| crystal | space group | system | method | result | measured |
|---|---|---|---|---|---|
| Na₂LiAlF₆ | Fm3̄m | - | PBE0 | computed lowest direct bandgap 9.80 eV; theoretical density 3.00 g/cm³; energy relative to the most stable decomposition products 36 meV per atom | - |
| LuO(OH) | Pca21 | - | hybrid DFT (HSE06) | computed lowest direct bandgap 6.12 eV; theoretical density 8.48 g/cm³; energy relative to the most stable decomposition products 24 meV per atom | - |
| Rb2PdSe4 | C2/m | - | r²SCAN+rVV10 | computed lowest direct bandgap 1.07 eV | - |
| TlMgCl3 | Pnma | - | hybrid DFT (HSE06) | computed lowest direct bandgap 4.16 eV | - |
| γ-caesium lead iodide | - | - | DFT-PBE | computed lowest direct bandgap 2.55 eV | - |
| LuCu2BS4 | I-42m | - | hybrid DFT (HSE06) | computed lowest direct bandgap 0.89 eV | - |
| K₅AuAs₂ | P6₃/mmc | - | hybrid DFT (HSE06) | computed lowest direct bandgap 1.10 eV | - |
| KCaAs | F4̄3m | - | hybrid DFT (HSE06) | computed lowest direct bandgap 2.78 eV | - |
| NaTl2AlF6 | Fm-3m | - | hybrid DFT (HSE06) | computed lowest direct bandgap 5.60 eV | - |
| Nb₂Co₂GaSb | R3m | - | hybrid DFT (HSE06) | computed lowest direct bandgap 1.29 eV | - |
| CsTlO₂ | C2/c | - | HSE06+D3 | computed lowest direct bandgap 2.28 eV; theoretical density 7.22 g/cm³; energy relative to the most stable decomposition products -15 meV per atom | - |
| TlAgCd₂Se₄ | I4̄ | - | hybrid DFT (HSE06) | computed lowest direct bandgap 0.59 eV | - |
| Cs2BiInI6 | Fm-3m | - | hybrid DFT (HSE06) | computed lowest direct bandgap 0.45 eV | - |
| Sr₂CuIrO₆ | I4/m | - | DFT (r2SCAN) | computed lowest direct bandgap 0.65 eV | - |
| SiCH5Cl | Cmc21 | - | r²SCAN+D4 | computed lowest direct bandgap 6.39 eV | - |
| LiScHfO₄ | P2/m | - | hybrid DFT (HSE06) | computed lowest direct bandgap 5.94 eV; theoretical density 5.65 g/cm³ | - |
| NaTaO₃ (sodium tantalum oxide) | Cmcm | - | hybrid DFT (HSE06) | computed lowest direct bandgap 4.74 eV; theoretical density 7.03 g/cm³; energy relative to the most stable decomposition products 86 meV per atom | NaTaO3 (Pnma): density = 7.127 g/cm³ (single crystal); NaTaO3 (orthorhombic perovskite, Pnma): band gap = 4.0 eV |
| Al₂SeS₂ | C2/m | - | hybrid DFT (HSE06) | computed lowest direct bandgap 2.65 eV; theoretical density 3.31 g/cm³ | - |
| Li₂CaGeO₄ (lithium calcium germanate) | Pc | - | DFT (r2SCAN) | computed lowest direct bandgap 4.59 eV | - |
| CuFeS₂ (copper iron sulfide) | I4̄2d | - | DFT (r2SCAN) | computed lowest direct bandgap 0.72 eV | CuFeS2 (I-42d): smallest direct gap = 0.76 eV (film, spectroscopic ellipsometry) |
| Pb₂Cl₃F | C2 | - | hybrid DFT (HSE06) | computed lowest direct bandgap 4.83 eV; theoretical density 5.33 g/cm³ | - |
| AgPb2Au3S4 | P-1 | - | hybrid DFT (HSE06) | computed lowest direct bandgap 1.79 eV | - |
| Fe₂OF₃ | P1̄ | - | r²SCAN+U | computed lowest direct bandgap 2.55 eV | - |
| BeAl₂S₄ | Fd3̄m | - | hybrid DFT (HSE06) | computed lowest direct bandgap 3.21 eV | - |
| WSb₂O₆ | Fmm2 | - | hybrid DFT (HSE06) | computed lowest direct bandgap 3.34 eV | WSb2O6 (P-1): band gap = 2.38 eV (nanostructure, UV-vis absorption edge of a suspension) |
| CaFe2O4 | R3m | - | r²SCAN+U | computed lowest direct bandgap 2.16 eV | CaFe2O4 (Pnma): band gap = 1.9 eV (p-type) |
| CrN₂ (chromium dinitride) | P6₃/mmc | - | DFT-PBE | computed lowest direct bandgap 0.75 eV | - |
| Na₂PdH₄ | P4/mmm | - | r²SCANh | computed lowest direct bandgap 1.84 eV; theoretical density 2.90 g/cm³; energy relative to the most stable decomposition products -33 meV per atom | - |
| BeHfF₆ | Fm3̄m | - | hybrid DFT (HSE06) | computed lowest direct bandgap 9.72 eV | - |
| perovskite LiEuH₃ | - | - | hybrid DFT (HSE06) | computed lowest direct bandgap 1.63 eV | - |
| Ba₃Hf₂O₇ | I4/mmm | spin-unpolarized | hybrid DFT (HSE06) | computed lowest direct bandgap 5.28 eV; theoretical density 7.72 g/cm³ | - |
| BiMnSe₂Cl | C2/m | - | r²SCAN+rVV10 | computed lowest direct bandgap 1.41 eV | - |